Computed values

Formula, Symmetry, Case, Functional, Result, experiment
chlorosodalite (Al₃Na₄Si₃O₁₂Cl), -, -, r²SCAN, magnetization M 0.00 Bohr magnetons per atom, -
BiScO₃ (bismuth scandium oxide), "R3m, rhombohedral", -, r²SCAN, density ρ 6.83 g/cc; decomposition energy (negative if stable) 47 meV atom⁻¹; cohesion energy 5.49 eV atom⁻¹, -
HgCuSCl, "Pmc2₁, orthorhombic", -, r²SCAN+D4, enthalpy of formation -0.50 eV atom⁻¹, -
NH4In2I3, P3m1, "gap: HSE06, wavelength: 1064, thickness: 500", r²SCAN, calculated EP at the smallest direct gap 0.05 eV, -
MgCd2MnTe4, I-42m, -, HSE06, calculated minimum direct band gap 2.32 eV, -
BaNa₂Rb₂P₂, "P2₁/m, monoclinic", -, r²SCAN+rVV10, density ρ 3.26 g/cc; decomposition energy (negative if stable) 35 meV atom⁻¹; cohesion energy 2.49 eV atom⁻¹, -
Cs3LaI4Br2, P42/m, -, "r²SCAN, of the electrons alone", n_max − n_min 0.020; optical index n 1.791, -
PdSeO₃ (palladium(II) selenite), "C2/m, monoclinic", -, r²SCAN+rVV10, magnetization M 0.00 Bohr magnetons per atom, -
tetragonal BiOI, P4/nmm, -, HSE06, calculated minimum direct band gap 2.64 eV, "smallest direct gap 1.94 eV (298 K, optical absorption)"
Mo2AlB2, P4/mbm, -, r²SCAN, enthalpy of formation -0.51 eV atom⁻¹, -
Si₂ClF₃, "Cm, monoclinic", -, r²SCAN+rVV10, density ρ 2.14 g/cc; decomposition energy (negative if stable) 189 meV atom⁻¹; cohesion energy 4.52 eV atom⁻¹, -
Ni₂CaGe₂, "P3̄m1, trigonal", -, r²SCAN, calculated E_gap 0.00 eV, -
B2 AgMg, "Pm3̄m, cubic", -, r²SCAN, enthalpy of formation -0.21 eV atom⁻¹, "formation enthalpy -36.9 kJ/mol, or -0.1912 eV/atom (273 K, tin solution calorimetry)"
TlCsSe, "P6₃mc, hexagonal", -, HSE06, calculated minimum direct band gap 2.30 eV, -
SnBa₂I₆, "P31m, trigonal", -, r²SCAN+rVV10, shear modulus 11.7 GPa; Young's modulus (Y) 29.8 GPa, -
CrTiH₄, "R3̄m, rhombohedral", -, r²SCAN, enthalpy of formation -0.28 eV atom⁻¹, -
Mg₂Li₅N₃, "R3m, rhombohedral", -, HSE06, calculated minimum direct band gap 2.09 eV, -
Al₄InCuS₈, "R3m, rhombohedral", -, r²SCAN+rVV10, calculated E_gap 1.31 eV, -
GaAcO₃, "R3̄c, rhombohedral", -, "a calculation of effective masses (r²SCAN on HSE06's structure, without spin-orbit coupling)", average effective mass of holes with the r²SCAN functional 1.31 m₀; electron density-of-states effective mass 0.33 m₀; electron effective mass in the lightest direction 0.31 m₀; effective electron mass mn* in the direction of largest mass 0.35 m₀; vertical energy gap from the conduction band edge to the next band up 1.17 eV; hole DOS mass 6.76 m₀, -
cubic perovskite caesium calcium fluoride, -, -, HSE06, calculated E_gap 9.24 eV, -
Li₄PCl, "I4₁/amd, tetragonal", -, r²SCAN, calculated E_gap 2.37 eV, -
Co₂SrRbO₄, "I4̄, tetragonal", -, r²SCAN+U, density ρ 4.96 g/cc; decomposition energy (negative if stable) 81 meV atom⁻¹, -
AlInTe₃, "Cc, monoclinic", -, r²SCAN, cell volume per atom 35.1 A^3/atom, -
ZnSiN2, I-42d, -, r²SCAN+rVV10, magnetization M 0.00 Bohr magnetons per atom, -
PbAu₂Th, "Fm3̄m, cubic", -, linear response in r²SCAN, electron-phonon coupling strength 0.47, -
TcTiAs₂, "Pmc2₁, orthorhombic", -, "phonons alone in r²SCAN, at 300 K", mean free path of conduction electrons at 300 K with the r2SCAN meta-GGA 2.1 nm, -
AgAlTe2, I-42d, -, r²SCAN+rVV10, electron density-of-states effective mass 0.14 m₀; electron effective mass in the lightest direction 0.14 m₀; effective electron mass mn* in the direction of largest mass 0.15 m₀; vertical energy gap from the conduction band edge to the next band up 0.48 eV; hole DOS mass 0.59 m₀; minimum eigenvalue of the hole effective-mass tensor 0.41 m₀, -
LaRh, Pnma, -, PBEsol, density ρ 8.87 g/cc; density of states at the Fermi energy 0.38 per eV per atom, -
Pb₂ScSbO₆ (lead scandium antimonate), "R3, rhombohedral", -, HSE06, calculated E_gap 4.23 eV, -
Li4Br3Cl, I-42m, -, r²SCAN+rVV10, calculated E_gap 5.74 eV, -
ScNb2B4C, R-3m, -, PBEsol, density ρ 6.08 g/cc; density of states at the Fermi energy 0.37 per eV per atom, -
Mg₅SrAs₄, "P3̄m1, trigonal", -, r²SCAN+rVV10, density ρ 3.70 g/cc; decomposition energy (negative if stable) 15 meV atom⁻¹; cohesion energy 3.28 eV atom⁻¹, -